Computed values

Q: What does r2SCAN give for beta-tungsten oxide (W<sub>10</sub>O<sub>29</sub>)?
A: The average volume per atom is 13.8 Å3/atom.
In the lab, it shows a volume of 13.67 Å³/atom (diffraction).

Q: What does MS2 give for BiMnO3 [C2/c]?
A: The average volume per atom is 12.3 Å3/atom.